First-principles data

Crystal	Symmetry	System	experiment	Functional	Remark	Result
Ga2SeS	P6_3mc	under biaxial strain of +1.5% in the (0001) plane	unstrained GaSe0.5S0.5 (alloy, layered hexagonal, P63/mmc): highest zone-centre phonon 340 cm⁻¹ (Raman spectroscopy)	PBE+D3(BJ)	without LO-TO splitting	highest optical phonon frequency at Γ 325 cm⁻¹
Mn2PBr	Cm	-	-	GGA-PBE	-	mean Br-site bond distance (CN = 3) 2.645 Å
ZrZn2Ga	P4/mmm	-	-	GGA-PBEsol	-	enthalpy of formation -0.46 eV per atom
W2MoS9	Cmmm	-	-	GGA-PBE	-	mean atomic volume 28.0 A^3/atom
Ag2NiSn	Pmn21	-1.6% biaxial strain in the (010) plane	-	PET-OMat-S (machine-learned potential)	-	strain energy 1.668 meV/atom; direction-averaged in-plane stress σip (positive for tension) -0.889 GPa
Pb3BPO3	P6_3/mmc	-	-	SevenNet-0 (machine-learned potential)	-	mean atomic volume 18.6 A^3/atom
hcp Hf	P6_3/mmc	-	a = 3.188, c = 5.044 Å (hcp (A3), 293 K), density 13.4 g/cm³ (298 K)	r²SCAN	-	lattice constant a 3.195 Å; lattice parameter c 5.030 Å; theoretical density 13.33 g/cc; mean nearest-neighbour distance 3.119 Å; shortest distance between hafnium and a neighbouring atom 3.119 Å
Y2ScInN4	C2/m	-2.4% uniaxial deformation along [001]	-	r²SCAN	-	theoretical energy band gap 1.36 eV
rocksalt GeSe	Fm-3m	-	a = 5.73 Å (high-temperature cubic B1); GeSe (orthorhombic, Pnma): density 5.6 g/cm³ (298 K)	GGA-PBEsol	-	theoretical density 5.877 g/cc; mean nearest-neighbour distance 2.777 Å; lattice constant a 5.554 Å; shortest distance between germanium and a neighbouring atom 2.777 Å
MgZn3O4	Cm	-	-	SevenNet-0 (machine-learned potential)	-	mean atomic volume 12.4 A^3/atom
CdZnS2	P3m1	-	-	PET-OMAD-S (machine-learned potential)	without LO-TO splitting	highest optical phonon frequency at Γ 322 cm⁻¹
TaVSe5	I4mm	at 1.5 GPa	-	PET-MAD-S 1.6 (machine-learned potential)	-	mean atomic volume 35.6 A^3/atom
β-Sn3N4	-	-	Sn3N4 (γ, spinel, Fd-3m): density 7.42 g/cm³	GGA-PBEsol	-	lattice constant a 8.831 Å; lattice parameter c 3.435 Å; theoretical density 5.899 g/cc; mean nearest-neighbour distance 2.030 Å; shortest distance between tin and a neighbouring atom 2.024 Å
AlScTa2O8	P2	at 12 GPa	-	PET-OMat-S (machine-learned potential)	-	mean atomic volume 10.5 A^3/atom
TiBiFe2O6	R3	at 12 GPa	-	GGA-PBE	-	change in cell volume -7.422 %
Cs4CrO4	C2/c	-	-	PBE+U	-	maximum local spin moment 1.980 Bohr magnetons
Mn4Co4CN	P4/mmm	-	-	GGA-PBE	-	density of states at the Fermi level 0.978 states/eV per atom; spin polarization around the Fermi energy -42.36 %; maximum local spin moment 2.118 Bohr magnetons
TaTi3C4	P-43m	-	-	PET-OMat-S (machine-learned potential)	without LO-TO splitting	highest optical phonon frequency at Γ 746 cm⁻¹
Ge7C	P3m1	+1.5% shear strain between [0001] and [1-100]	-	GGA-PBEsol	doubtful	DOS within ~0.4 eV of EF 0.125 states/eV per atom
NbRuB	P-62m	-1.5% uniaxial deformation along [11-20]	-	GGA-PBE	-	average transverse strain 0.511 %
CsCl-type TiRu	-	-	-	RPBE	-	DOS within ~0.2 eV of EF 0.257 states/eV per atom; average Fermi velocity 6.884 10⁵ m/s
NaCl-type LiH	-	+2% (001) biaxial strain, out-of-plane dimension fixed	-	HSE06@PBE	-	theoretical direct band gap 3.957 eV
ZrSi2N4	P2_1/m	-	-	GGA-PBEsol	-	theoretical density 3.899 g/cc; mean nearest-neighbour distance 1.783 Å; lattice constant a 7.914 Å; unit cell dimension b 3.052 Å; lattice parameter c 7.928 Å; angle between the a and c axes of the conventional cell 115.2 deg
InGaO3	R32	-2.25% biaxial strain in the (0001) plane, other dimensions held	-	PBE+D3(BJ)	doubtful	hole conductivity effective mass (directional harmonic mean) 2.249 m_e
WMo3S8	P-6m2	under biaxial strain of -2.4% in the (0001) plane	-	GFN1-xTB (tight binding)	doubtful: it relaxed to a cell whose proportions differ from the given one's by over 8%	theoretical direct band gap 1.175 eV
Ti2Ni	Fd-3m	under 4.5 GPa	-	GGA-PBE	doubtful: the average over energy may be far from the value at the Fermi level itself, and can even change the other way	DOS within ~0.4 eV of EF 1.434 states/eV per atom
HfMoCN	P3m1	-	-	GGA-PBEsol	-	DOS within ~0.2 eV of EF 0.362 states/eV per atom; average Fermi velocity 3.546 10⁵ m/s
CoPdCu	P-3m1	-	-	WC	-	magnetic moment per atom 0.64 μB/atom
MnFe2Ni9	P4/mmm	under biaxial strain of +1.5% in the (110) plane	-	GGA-PBEsol	-	relative change in the (110) interplanar spacing -0.907 %
TaReS2Te2	P3m1	-	-	GGA-PBE	-	DOS within ~0.2 eV of EF 0.845 states/eV per atom
TaSe2	-	sheet, +1% biaxial strain in its plane	-	GGA-PBE	-	WF 5.58 eV
TiPbSe2Te2	-	sheet, on the lattice of TiSnSe2Te2	-	r²SCAN	doubtful	WF 5.41 eV